First-principles data

| Compound | Space group | System | Functional | Remark | Result | observed |
|---|---|---|---|---|---|---|
| InSb | P4/mmm, tetragonal | on the lattice of BiSb | PBE | - | N(E) within ~0.2 eV of E_F 0.618 states/eV per atom | - |
| RhPtCuAl | F-43m, cubic | - | PBE | - | V/N 14 Å3/atom | - |
| InNa2AgO2 | I4mm, tetragonal | - | MACE-MPA-0+D3(BJ) (machine-learned potential) | - | elastic stiffness coefficient c44 0.70 GPa; ν_VRH 0.405; longitudinal wave velocity of the polycrystalline aggregate 3.249 km/s; v_t (polycrystal) 1.299 km/s; Debye temperature from elastic wave velocities 171.3 K | - |
| Sn2BiNbO6 | - | sheet, +0.8% biaxial strain in its plane | HSE06 | - | IP 6.1 eV | - |
| KMgLaH6 | P3m1, trigonal | - | PBEsol | doubtful | conduction-band effective mass 0.82 m₀ | - |
| LuAlO3 | R32 | on the lattice of ScAlO3 | r2SCAN | without LO-TO splitting | highest-frequency Γ mode without LO–TO splitting 792 cm⁻¹ | - |
| CoFe3B4 | Pm, monoclinic | -3.6% biaxial strain in the (010) plane | PBE | - | maximum first-shell bond length around boron 1.854 Å; strain along the (010) plane normal 4.542 % | - |
| ZrGeO4 | R-3m, rhombohedral | - | rigid-ion Morse (force field) | - | V/N 27 Å3/atom | ZrGeO4 (I41/a): volume 10.41 Å³/atom (diffraction) |
| PdNi2 | Immm, orthorhombic | +1% biaxial strain in the (010) plane | SevenNet-l3i5 (machine-learned potential) | - | strain energy E_s 0.841 meV per atom; mean biaxial stress (tension positive) 1.029 GPa | - |
| GdCo4B4 | P42/nmc | -1.2% uniaxial strain along [110] | PBE | - | magnetic moment per atom 0.8 μB/atom | - |
| VNb2TaO8 | Cmmm, orthorhombic | - | HSE06 | - | magnetic moment per atom 0.3 μB/atom | - |
| Cu2PbSnTe4 | I-4, tetragonal | +2.4% biaxial strain in the (100) plane | SevenNet-0 (machine-learned potential) | - | V/N 34 Å3/atom | - |
| Li2FeTe2 | P-4m2 | +1% biaxial strain in the (001) plane, other dimensions held | PBEsol | not the ground state | magnetic moment per atom 0.8 μB/atom | - |
| rhombohedral perovskite BiAlO3 | - | -1% biaxial strain in the (0001) plane | r2SCAN | - | V/N 11 Å3/atom | - |
| In2AlAs2Sb | P3m1, trigonal | at 3 GPa | MACE-MPA-0 (machine-learned potential) | - | V/N 28 Å3/atom | - |
| K2PdBr4 | P4/mmm | - | PBEsol | doubtful | directionally averaged hole effective mass (harmonic mean) 3.373 m₀ | - |